DFT results

In4SnTe5 [#139]
functional: HSE06
remark: doubtful: it includes the strain energy of another functional's geometry
formation energy: -0.3 eV/atom

PdGeS2Se [#12]
functional: GLLB-SC
effective mass of electrons: 0.41 m0

PdZrWSe6 [#8], freestanding sheet, 1-layer
functional: HSEsol
remark: doubtful
work function: 5.8 eV

FeMn2S4 [Cm], neutral S vacancy (site 3 of 3), 28-atom cell, from the pure elements
functional: PET-OMat-S (machine-learned potential)
remark: doubtful
formation enthalpy: 2.2 eV

Y2STe2 [R3m]
functional: HSE06+D3(BJ)
calculated band gap: 2.0 eV

Zr3NbAl2C2(11-20) slab [#156], 4.8 Å slab
functional: r²SCAN
⟨dNN⟩: 2.304 Å
distance between the top and bottom atomic planes of the slab: 3.326 Å
separation of the closest pair of atoms: 2.061 Å

Ga12Al9Ge2P19 [P1], close pair
functional: PET-OMat-S (machine-learned potential)
defect pairing energy (negative when pairing is favourable): 0.307 eV

ordered PbSe0.5Te0.5 [#12], neutral Se vacancy (V_Se) (site 1 of 2), 36 atoms per supercell
functional: HSE06
calculated widest DOS gap near the Fermi level EF: 0.399 eV
calculated energy gap between occupied and unoccupied states: 0.245 eV
lab value: undoped PbSe0.5Te0.5 (alloy, Fm-3m): band gap 0.3 eV (300 K, optical gap)

Pd2AgZn6(10-10) slab [#189], 12.8 Å slab
functional: r²SCAN+SOC
remark: doubtful: it includes the strain energy of another functional's geometry
surface energy σ: 1.2 J/m2

ZrSn3Se8 [#10], freestanding sheet, 1-layer
functional: rVV10
cleaving energy: 0.4 J/m2

Pd7Cu5 [C2/m]
functional: HSE06
calculated band gap: 0.0 eV

ZrTi6N7 [#139]
functional: PET-OMat-S (machine-learned potential)
K0: 264 GPa

TaRuSi(010) slab [#11], 3.7 Å slab
functional: r²SCAN+SOC
calculated band gap: 0.0 eV
lab value: bulk TaRuSi (Ima2): band gap 0 eV (a metal, no gap)

K3Ag2AuAs2 [#12]
functional: PBEsol
polycrystalline longitudinal sound velocity: 2.864 km/s
speed of sound (shear waves, polycrystal): 1.511 km/s
θD from the mean sound velocity: 168.2 K

Pb3CdS4 [#44]
functional: PBEsol
calculated widest DOS gap near the Fermi level EF: 0.835 eV
calculated energy gap between occupied and unoccupied states: 0.835 eV

TiCo3 [P63/mmc], (0001) surface, 18.5 Å film
functional: r²SCAN
remark: doubtful
work function: 4.8 eV

Ti5Co3 [#123], Mo dopant on a Ti site (Mo_Ti) (site 1 of 3), 1 out of 20
functional: PBEsol
DOS within ~0.4 eV of EF: 1.047 states/eV per atom
degree of spin polarisation around EF: 4.54 %
total spin magnetic moment of the cell: 6.226 μB
highest spin magnetic moment among all atomic sites: 0.636 μB

LaAg2Al2(100) slab [#139], 9.0 Å slab
functional: HSE12s
work function: 3.7 eV

CoSO4 [Pnma], N substituting for O (3-fold site), 1 in 32
functional: r²SCAN+rVV10
remark: not the ground state
total spin magnetic moment of the cell: 25 μB
highest spin magnetic moment among all atomic sites: 2.795 μB

Cs2OsO2F4(010) slab [#12], 12.6 Å slab
functional: HSEsol+SOC
calculated lowest direct bandgap: 2.702 eV

Pd2Au2Ag3(001) slab [#12], 12.5 Å slab
functional: r²SCAN+SOC
DOS within ~0.2 eV of EF: 0.273 states/eV per atom

ordered Sc0.125In0.875N [#12], C dopant on a N site (C_N) (site 1 of 4), 1 out of 16
functional: r²SCAN+rVV10
remark: doubtful
total spin magnetic moment of the cell: 0.269 μB
highest spin magnetic moment among all atomic sites: 0.095 μB

D022 WNi3, neutral Ni vacancy (V_Ni) (site 1 of 2), 36 atoms per supercell
functional: PBEsol
DOS within ~0.4 eV of EF: 0.696 states/eV per atom

Zr3Au3Cu2(10-10) slab [#189], 11.9 Å slab
functional: r²SCAN+D3(BJ)-ATM
work function: 4.4 eV

FeNbF6 [#225], neutral antisite Fe on the Nb sublattice (Fe_Nb), 32 atoms per supercell
functional: r²SCAN+rVV10
remark: doubtful: the run may have ended in a false, metastable or unconverged electronic or spin state
DOS within ~0.4 eV of EF: 0.455 states/eV per atom
degree of spin polarisation around EF: -99.81 %

MgZrPtAg [#216]
functional: SevenNet-0 (machine-learned potential)
VRH shear modulus G: 21.31 GPa
VRH Young's modulus: 60.42 GPa
elastic stiffness c11: 137.2 GPa
elastic stiffness c12: 114.1 GPa
elastic stiffness c44: 32.10 GPa
Poisson's ratio (Hill): 0.417

W2MoCrC4 [P-62m]
functional: vdW-DF2
DOS within ~0.4 eV of EF: 0.359 states/eV per atom

BaMg2Bi2 [I4/mmm], (101) surface, 17.6 Å film
functional: mBEEF
remark: doubtful: it includes the strain energy of another functional's geometry
surface energy σ: 0.5 J/m2

MgCd4Te5 [R3m], (11-20) surface, 9.2 Å film
functional: SG4
remark: doubtful: it includes the strain energy of another functional's geometry
surface energy σ: 0.2 J/m2

AgHg2TlS4 [#121], Pb dopant on an Ag site (Pb_Ag), 1 out of 4
functional: HSE06
calculated widest DOS gap near the Fermi level EF: 0.466 eV
calculated energy gap between occupied and unoccupied states: 0.000 eV

Al6P2As3Sb [#25]
functional: PBEsol
formation energy: -0.4 eV/atom

NbOBrI2 [#5], Sn dopant on a Nb site (Sn_Nb), 16.7% Sn doping
functional: BEEF-vdW
calculated widest DOS gap near the Fermi level EF: 0.783 eV
calculated energy gap between occupied and unoccupied states: 0.000 eV